Simulation summary

Within r²SCAN, pyroxene CaMnGe2O6 is found to have a largest local moment of 4.16 μB, a magnetization of 0.00 T and a lowest energy among non-FM spin configurations, referenced to FM of -13 meV per magnetic atom. Experiment gives it an ordered moment of 4.17 μB (for Mn, 2 K, neutron powder diffraction). Within r²SCAN+rVV10, B3O4F (space group Cmc2_1, #36) is found to have a density of 2.05 g/cm^3, an energy above the convex hull of competing phases of 31 meV per atom and an atomisation energy per atom of 6.52 eV per atom. TlHgF3 (space group Pm-3m) was studied in r²SCAN, where its calculated minimum direct band gap equals 4.05 eV. Within r²SCAN, Pd6In2B (space group P-62m, #189) is found to have a formation enthalpy of -0.40 eV per atom. Within r²SCAN+rVV10, chlorine trifluoride (ClF3) (space group Imm2, #44) is found to have a net magnetization of 0.00 μB per atom. Within r²SCAN+rVV10, under hydrostatic pressure, NaLaO2 (space group I41/amd) is found to have a bulk modulus K under hydrostatic loading of 76 GPa. Within r²SCAN, Li7Si2O6(AsO4) (space group Cm, #8) is found to have a net magnetization of 0.00 μB per atom. Within r²SCAN, KBaFeH7 (space group P-421m) (no spin) is found to have a density of 2.94 g/cm^3 and an atomisation energy per atom of 2.70 eV per atom. Within r²SCAN, KCo2Te2 (space group Cmmm, #65) is found to have a formation enthalpy of -0.37 eV per atom. ThP2 (space group Pnma, #62) was studied in r²SCAN+rVV10, where its volume per atom equals 21.8 Å3/atom. Within HSE, LaThPSe3 (space group P2_1/m, #11) is found to have a calculated minimum direct band gap of 0.41 eV. Within r²SCAN, RbNa2PtAu (space group I4mm, #107) is found to have a density of 6.25 g/cm^3, an energy above the convex hull of competing phases of 120 meV per atom, an atomisation energy per atom of 2.57 eV per atom and a total DOS at the Fermi energy of 0.04 per eV per atom. radium telluride (RaTe) (space group Pm-3m, #221) was studied in HSEsol, where its volume per atom equals 38.9 Å3/atom. Within r²SCAN, GdPtCu3Be (space group P-6m2, #187) is found to have a density of 10.16 g/cm^3, an energy above the convex hull of competing phases of 127 meV per atom, an atomisation energy per atom of 4.54 eV per atom and a total DOS at the Fermi energy of 0.39 per eV per atom. Within r²SCAN, TiCrB2 (space group Pmc2_1, #26) is found to have a modulus of rigidity (G) of 224 GPa and a Young's modulus (Y) of 522 GPa. Within r²SCAN, TlVMo3S8 (space group R-3m) is found to have a density of 4.53 g/cm^3, an energy above the convex hull of competing phases of -2 meV per atom and an atomisation energy per atom of 4.61 eV per atom.